At the HSE06 level, BaGdCuSe3 (space group Cmcm) shows a theoretical VBM–CBM gap of 1.8 eV. As measured, it has a band gap of 1.96 eV (diffuse reflectance).
At the HSE06 level, HgMnAl4Se8 (space group P-4, No. 81) shows a theoretical VBM–CBM gap of 2.6 eV.